DFT results

According to PBE, YTaCu2Si4 (P4mm) (+2.4% biaxial strain in the (110) plane, other dimensions held) has a mean density of states in a window of roughly ±0.2 eV centred on EF of 0.285 states/eV per atom, a total energy per atom referenced to zero strain of 15.64 meV/atom and an avg. in-plane stress (+ = tension) of 6.138 GPa. At the r2SCAN level, CdMnO2 (C2/m) shows a largest atomic spin magnetic moment of 4.482 μ_B. According to GFN1-xTB (tight binding), Al2PAs (R3m) (+3% uniaxial strain along [0001]) has a total energy per atom referenced to zero strain of 6.533 meV/atom and a σ (uniaxial, tension positive) of 3.242 GPa. At the HSE06@PBE level, ZrGeTe4 (Cmc21) (+2.25% shear strain between [100] and [001]) shows a theoretical Eg (direct) of 0.779 eV. At the PBEsol level, In2GaSb3 (I-4m2) (remark: without LO-TO splitting) shows a highest-frequency Γ mode without LO–TO splitting of 198 cm⁻¹. At the r2SCAN level, InAlSb2 (R3m) (-2% uniaxial strain along [0001]) shows an effective mass of electrons of 0.06 m_0. At the PBE level, a sheet of Bi2In2SeTe5 (remark: doubtful) shows an EA of 4.53 eV. At the TPSS level, cubic perovskite NdCoO3 (Pm-3m) (remark: doubtful) shows a magnetization M of 0.42 Bohr magnetons per atom. As measured, unstrained NiBr2 (R-3m) has an ordered moment of 2 μB (for Ni). According to LDA, NiBr2 (R-3m) (+1.6% biaxial strain in the (0001) plane) has a largest atomic spin magnetic moment of 1.340 μ_B. According to PBE, In4As3P (P-43m) has a lattice constant a of 6.118 angstrom, a calculated density of 5.186 g/cm3, a mean nearest-neighbour (NN) spacing of 2.626 angstrom, a d_min(In–first shell) of 2.603 angstrom and a longest In–X distance (X = first-shell neighbor) of 2.665 angstrom. According to PBEsol, Pb2SnHgTe4 (P4/mmm) has a lowest ω_opt(Γ) (< 0 if imaginary) of 10.80 cm⁻¹. In experiments on RuAl2 (Fddd), the density is 6.206 g/cm³ (X-ray). According to PBE, RuAl2 (Pmmn) has a calculated density of 5.116 g/cm3, a mean nearest-neighbour (NN) spacing of 2.537 angstrom, a lattice constant a of 4.142 angstrom, a unit-cell parameter b of 5.821 angstrom, a c-axis lattice parameter of 4.175 angstrom and a mean distance d_avg of the 3 nearest atoms from the Al site of 2.538 angstrom. According to r2SCAN, Pb2GeSn (P3m1) (at 1 GPa) has a mean density of states in a window of roughly ±0.2 eV centred on EF of 0.323 states/eV per atom. In experiments on Mo2S3Se (alloy, P63/mmc), the optical gap is 1.79 eV (1 layer, photoluminescence). According to HSE06@PBE, Mo2S3Se (P3m1) (+3.6% shear strain between [11-20] and [0001]) has a theoretical band-gap energy of 1.15 eV. As measured, LaAlO3 (amorphous) at ambient pressure has a band gap of 5.6 eV. At the r2SCAN level, LaAlO3 (Imma) (at 4.5 GPa) shows a theoretical band-gap energy of 4.34 eV. At the PBE+D3(BJ) level, CsRbSnI6 (F-43m) shows a volume of 43.1 Å³/atom. According to PBEsol, ScH2F (P4/mmm) (on the lattice of InH2F) has a theoretical band-gap energy of 1.92 eV. At the PBE level, BaCrSb2 (I4/mmm) shows a mean density of states in a window of roughly ±0.2 eV centred on EF of 0.764 states/eV per atom and a largest atomic spin magnetic moment of 3.283 μ_B. According to PBE+U, Li4Cr5Sn3O16 (Cm) has a largest atomic spin magnetic moment of 2.980 μ_B. At the PBE level, Mg3MnTe4 (P-4m2) (+1.5% biaxial strain in the (001) plane) shows a magnetization M of 0.00 Bohr magnetons per atom. At the PBEsol level, LaAuSb2 (P4/nmm) shows a mean density of states in a window of roughly ±0.2 eV centred on EF of 0.297 states/eV per atom, an arithmetic mean of the Voigt and Reuss shear moduli of 34.07 GPa, a modulus of elasticity (Hill average) of 88.74 GPa, a single-crystal elastic constant C11 of 125.1 GPa, a single-crystal elastic constant C12 of 54.38 GPa and a single-crystal elastic constant C13 of 57.84 GPa. At the PBEsol level, BaCdPF (P4/nmm) (remark: without LO-TO splitting) shows a highest-frequency Γ mode without LO–TO splitting of 291 cm⁻¹. According to PBE+U, MgEuAg (Pnma) has an E_f of -0.28 eV per atom. At the r²SCAN+D3(BJ) level, PF5 (P6_3/mmc) (+6.75% shear strain between [1-100] and [0001]) shows a theoretical band-gap energy of 8.46 eV. At the r2SCAN level, CoPtNi2 (Cmmm) (remark: doubtful: it includes the strain energy of another functional's geometry) shows an E_f of -0.05 eV per atom. According to optB88-vdW, InGaPSb (R3m) has a volume of 28.6 Å³/atom. At the PBE level, SnSi4C5 (P3m1) (-3.6% biaxial strain in the (0001) plane, other dimensions held) (remark: without LO-TO splitting) shows a highest-frequency Γ mode without LO–TO splitting of 959 cm⁻¹. Measurements on Cu3NbS4 (P-43m) find a highest zone-centre phonon of 440 cm⁻¹ (infrared reflectivity). At the PBEsol level, sulvanite Cu3NbS4 (P-43m) (remark: without LO-TO splitting) shows a highest-frequency Γ mode without LO–TO splitting of 433 cm⁻¹. According to rev-vdW-DF2, HfSiC2 (P3m1) has a theoretical Eg (direct) of 1.242 eV. According to LDA, In2BP2Sb (I4mm) has a mean density of states in a window of roughly ±0.2 eV centred on EF of 0.493 states/eV per atom. When PtAl2 (Fm-3m) is measured, a = 5.91 Å (fluorite, 298 K) and the density is 7.963 g/cm³ (X-ray). At the PBE level, fluorite-type PtAl2 shows a lattice constant a of 5.945 angstrom, a calculated density of 7.874 g/cm3 and a mean nearest-neighbour (NN) spacing of 2.574 angstrom. According to RPBE, MoIn4 (Immm) (remark: doubtful: it includes the strain energy of another functional's geometry) has an E_f of 0.52 eV per atom.